Within PET-OMat-S (machine-learned potential), Nb3W (space group Pm-3n) (remark: without LO-TO splitting) is found to have a top zone-centre optical mode of 298 1/cm.
Within HSE06, Y2CuZnSb2O2 (space group P-4m2) is found to have a compression modulus of 75 GPa.
Within PBE0, AgInI4 (space group I-4) is found to have a calculated minimum direct band gap of 3.860 eV.
Within r2SCAN, NaCuC2 (space group P4/mmm) (biaxially strained by -1% in the (110) plane) (remark: doubtful) is found to have a low-frequency dielectric constant of 6.6.
Within HSE06, MnSi2 (space group P4/mmm) is found to have a magnetic moment of 0.31 μ_B/atom.
Within PET-MAD-S 1.6 (machine-learned potential), Zn4SiGe3N8 (space group P1) is found to have an enthalpy of formation of -0.53 eV/atom.
Within r2SCAN, ThIn2F6 (space group P-62m) is found to have a one-third of the trace of the high-frequency dielectric tensor of 3.581 and a zero-frequency electronic refractive index (directional average) of 1.892.
Nb2CuSn (space group P4/mmm) was studied in PBEsol, where its enthalpy of formation equals -0.10 eV/atom.
When InP (F-43m) is measured, the shear modulus is 34.3 GPa (isotropic average of measured elastic constants), the Young's modulus is 95 GPa (polycrystal) and the Poisson's ratio is 0.36. Within PBEsol, InP (space group P-6m2) is found to have a mean density of states in a window of roughly ±0.2 eV centred on EF of 0.480 states/eV per atom, a ⟨vF⟩ of 8.686 10⁵ m/s, a Hill shear modulus of 25.86 GPa, an aggregate Young's modulus Y (VRH) of 69.46 GPa, an E − EZB of 347.5 meV atom⁻¹ and a ν_VRH of 0.343.
Ta2Nb2Pt (space group Cm) was studied in HSE06, where its enthalpy of formation equals -0.34 eV/atom.
Within r2SCAN, YTi2Ge2 (space group I4/mmm) is found to have a volume per atom of 19.2 Å^3/atom.
As measured, GaN (wurtzite, P63mc) has a band gap of 3.51 eV (2 K). Within PBEsol, NaCl-type GaN is found to have a calculated minimum direct band gap of 2.802 eV.
OF2 (space group I4_1/amd) (1 GPa) was studied in PET-OMat-S+D3(BJ) (machine-learned potential), where its lowest ω_opt(Γ) (< 0 if imaginary) equals -27.36 1/cm.
SrGaAs (space group P3m1) was studied in GLLB-SC, where its calculated minimum direct band gap equals 1.074 eV.
Within r²SCAN+rVV10, BaAg2TiF8 (space group P2/m) (biaxially strained by +1.5% in the (100) plane) is found to have a strain energy Es of 2.007 meV atom⁻¹ and an average in-plane stress (σxx + σyy)/2 (tensile > 0) of 1.355 GPa.
Within r²SCAN+D3(BJ), TiMo3S4Te4 (space group P3m1) (uniaxially strained by +0.5% along [11-20]) is found to have a mean density of states in a window of roughly ±0.4 eV centred on EF of 0.328 states/eV per atom, a strain energy Es of 0.165 meV atom⁻¹ and a uniaxial stress (+ tensile, − compressive) of 0.557 GPa.
Within PBEsol, Sr2H3Br (space group P-3m1) is found to have a one-third of the trace of the high-frequency dielectric tensor of 4.513, a zero-frequency electronic refractive index (directional average) of 2.124 and an optical birefringence (extraordinary minus ordinary) of -0.104.
Cu6SnWSe4S4 (space group Imm2) was studied in PBEsol, where its volume per atom equals 20.5 Å^3/atom.
Within PET-OMAD-S (machine-learned potential), In2BP3 (space group I-4m2) is found to have a C44 of 40.96 GPa, a ν_VRH of 0.309, an empirically estimated Vickers hardness of 5.628 GPa, a speed of sound (longitudinal, polycrystalline) of 5.410 km/s, a shear sound speed (polycrystalline) of 2.844 km/s and a Debye temperature from elastic wave velocities of 348.7 K.
LaPt5P (space group P4/mmm) was studied in BEEF-vdW, where its calculated band gap equals 0.00 eV.
Within PBEsol, MoRu3 (space group P6_3/mmc) is found to have a lowest ω_opt(Γ) (< 0 if imaginary) of 124.3 1/cm.
Within r2SCAN, Bi2TeO6 (space group Ccce) is found to have a directionally averaged hole effective mass (harmonic mean) of 1.808 m₀.
Within PBEsol, Ru2RhNiAl4 (space group Pmm2) (uniaxially strained by -1% along [100]) is found to have a volume per atom of 12.8 Å^3/atom.
Mg2ScSn (space group P4/mmm) (biaxially strained by +1.2% in the (001) plane) was studied in CHGNet 0.3.0 (machine-learned potential), where its lowest ω_opt(Γ) (< 0 if imaginary) equals 30.60 1/cm.
Within PBEsol+DMFT, YTi2 (space group R-3m) (on the lattice of YSc2) is found to have a maximum dynamically screened moment of a d shell in the paramagnetic state of 0.410 μ_B, a largest instantaneous d-shell magnetic moment of 1.762 μ_B and a quasiparticle mass renormalization of 1.273.
Within r²SCAN+D3(BJ), RbK4AuSb2 (space group R-3m) (remark: doubtful: it includes the strain energy of another functional's geometry) is found to have an enthalpy of formation of -0.61 eV/atom.
Within r2SCAN, B5AlN4As2 (space group P3m1) is found to have a mean density of states in a window of roughly ±0.4 eV centred on EF of 0.091 states/eV per atom.
TiTaCN (space group P31m) (using the VTaCN cell parameters) was studied in SOGGA, where its mean density of states in a window of roughly ±0.4 eV centred on EF equals 0.425 states/eV per atom.
Measurements on BaAu2Sn2 (P4/nmm) find a volume of 25.76 Å³/atom (273 K, diffraction). BaAu2Sn2 (space group P2_1/m) was studied in PBEsol, where its volume per atom equals 25.5 Å^3/atom.
Within r2SCAN, V4PtZn (space group P4/mmm) is found to have a mass per unit volume of 9.323 g/cm3, an average nearest-neighbour interatomic distance of 2.602 Å, a unit-cell edge length a of 2.602 Å, a c-axis lattice parameter of 12.21 Å and an average distance from the Pt site to its 12 nearest neighbors of 2.673 Å.
Within r2SCAN, LaO2 (space group Amm2) is found to have an energy relative to the Immm phase of -10.05 meV atom⁻¹.
Within PBEsol, InGa3NSb3 (space group P3m1) (remark: without LO-TO splitting) is found to have a top zone-centre optical mode of 576 1/cm.